| formula | symmetry | case | expt. | method | remark | result |
|---|---|---|---|---|---|---|
| monoclinic ScAlGaN3 | C2/c | - | - | PBE | - | lattice constant a 5.197 Å; lattice constant b 9.259 Å; lattice constant c 5.236 Å; density 5.093 g/cm³; mean distance to the nearest neighbour 2.083 Å; β of the conventional cell 108.1 ° |
| Li2CSe3 | P63/mcm | - | - | r2SCAN | - | lattice constant a 6.151 Å; lattice constant c 6.903 Å |
| TaPbS2 | P63/mmc | In substituting for Pb, 1 in 8 | - | LDA | - | lattice constant a 3.299 Å; lattice constant c 17.62 Å; mean distance from the doped site to its 2 nearest neighbours 2.854 Å; change in volume per atom -0.314 % |
| trigonal TaWS3Se | P3m1 | Nb_Ta, 1 in 4 | - | PBE+D3(BJ) | - | lattice constant a 3.259 Å; lattice constant c 12.16 Å; mean distance from the doped site to its 6 nearest neighbours 2.460 Å; change in volume per atom -0.120 % |
| tetragonal Ti2AgIn | P4mm | - | - | LDA | - | lattice constant a 3.283 Å; lattice constant c 6.322 Å |
| AgCuIn2Te4 | I-4 | Pb substituting for In (site 1 of 2), 1 in 8 | - | PBE | - | lattice constant a 6.451 Å; lattice constant c 12.84 Å; mean distance from the doped site to its 4 nearest neighbours 3.020 Å; change in volume per atom 1.197 % |
| tetragonal SrPd2As2 | I4/mmm | - | a = 4.383, c = 10.179 Å | r2SCAN | - | lattice constant a 4.390 Å; lattice constant c 10.34 Å |
| tetragonal ZrNb2CN2 | I4/mmm | - | - | PBEsol | - | lattice constant a 3.171 Å; lattice constant c 13.32 Å; density 7.862 g/cm³; mean distance to the nearest neighbour 2.198 Å; shortest distance between two atoms 2.160 Å |
| tetragonal BaEuTi2O6 | P4/mmm | N_O (site 1 of 2), 8.33% N | - | PBEsol | - | lattice constant a 5.629 Å; lattice constant c 3.886 Å; mean distance from the doped site to its 2 nearest neighbours 1.891 Å; change in volume per atom 1.355 % |
| tetragonal RuO2 | P42/mnm | - | a = 4.51, c = 3.11 Å (tetragonal), density 6.97 g/cm³ (tetragonal, relative density) | PBE | - | lattice constant a 4.526 Å; lattice constant c 3.120 Å; density 6.915 g/cm³; mean distance to the nearest neighbour 1.956 Å; shortest distance between two atoms 1.956 Å |
| tetragonal Zr2SiGeO8 | I-4 | - | - | PBEsol | - | lattice constant a 4.803 Å; lattice constant c 10.51 Å |
| tetragonal AgO | P42/mmc | F_O, 1 in 16 | - | PBE | - | lattice constant a 3.304 Å; lattice constant c 5.591 Å; mean distance from the doped site to its 4 nearest neighbours 2.283 Å; change in volume per atom 1.222 % |
| cubic MoNiSi | F-43m | Fe_Ni, 1 in 8 | - | PBE | - | lattice constant a 5.586 Å; mean distance from the doped site to its 8 nearest neighbours 2.394 Å; change in volume per atom -0.964 % |
| tetragonal SiS2 | - | - | a = 5.42, c = 8.718 Å (X-ray diffraction); SiS2 (Ibam): density 2020 kg/m³ (298 K) | PBE | - | lattice constant a 5.650 Å; lattice constant c 8.716 Å; density 2.201 g/cm³; mean distance to the nearest neighbour 2.154 Å; shortest distance between two atoms 2.154 Å |
| ReVS3Te | Pmn21 | - | - | PBE+D3(BJ) | - | lattice constant a 3.182 Å; lattice constant b 5.498 Å; lattice constant c 12.49 Å; density 7.006 g/cm³; mean distance to the nearest neighbour 2.402 Å; mean spacing of the layers 6.244 Å |
| trigonal CdHg2S3 | P3m1 | Cu_Cd, 1 in 4 | - | PBE | - | lattice constant a 4.185 Å; lattice constant c 10.23 Å; mean distance from the doped site to its 4 nearest neighbours 2.341 Å; change in volume per atom -3.305 % |
| Cr3Si | Pm-3n | Nb substituting for Cr, 4.17% Nb | - | PBEsol | - | lattice constant a 4.495 Å; mean distance from the doped site to its 14 nearest neighbours 2.652 Å; change in volume per atom 1.991 % |
| orthorhombic W4GeSi7 | Amm2 | - | - | r2SCAN | - | lattice constant a 9.127 Å; lattice constant b 4.564 Å; lattice constant c 7.847 Å |
| monoclinic InAl3P2As2 | Pm | Sn_P (next to 3 Al and 1 In), under +2.4% of biaxial strain in the (001) plane ({0001} on the underlying hexagonal axes), 1 in 8 | - | PBE | - | lattice constant a 7.014 Å; lattice constant b 4.143 Å; lattice constant c 7.171 Å; mean distance from the doped site to its 4 nearest neighbours 2.688 Å; change in volume per atom 0.791 % |
| rhombohedral ZnGa2S4 | R-3m | - | ZnGa2S4 (phase not stated): density 3.8 g/cm³ (structure assignment uncertain) | PBE+D3(BJ) | - | lattice constant a 3.671 Å; lattice constant c 36.24 Å; density 3.924 g/cm³; mean distance to the nearest neighbour 2.283 Å; mean spacing of the layers 12.08 Å |
| rhombohedral CaMg4O5 | R-3m | P_O (site 2 of 3), 20% P | - | PBEsol | - | lattice constant a 3.135 Å; lattice constant c 41.08 Å; mean distance from the doped site to its 6 nearest neighbours 2.572 Å; change in volume per atom 14.82 % |
| Ga-I | - | Cd_Ga, 1 in 32 | - | PBEsol | doubtful: the k-mesh, or the interpolation on it, may be too coarse | lattice constant a 4.404 Å; lattice constant b 7.745 Å; lattice constant c 4.588 Å |
| orthorhombic AgCu5Sn2 | Pmm2 | Cd_Sn (site 1 of 2), 25% Cd | - | r2SCAN | - | lattice constant a 4.325 Å; lattice constant b 5.752 Å; lattice constant c 4.742 Å; mean distance from the doped site to its 12 nearest neighbours 2.814 Å; change in volume per atom -1.119 % |
| MoSiC2 | P63mc | Ta substituting for Mo, 12.5% Ta | - | PBE | - | lattice constant a 3.125 Å; lattice constant c 11.18 Å; mean distance from the doped site to its 4 nearest neighbours 2.108 Å; change in volume per atom 0.697 % |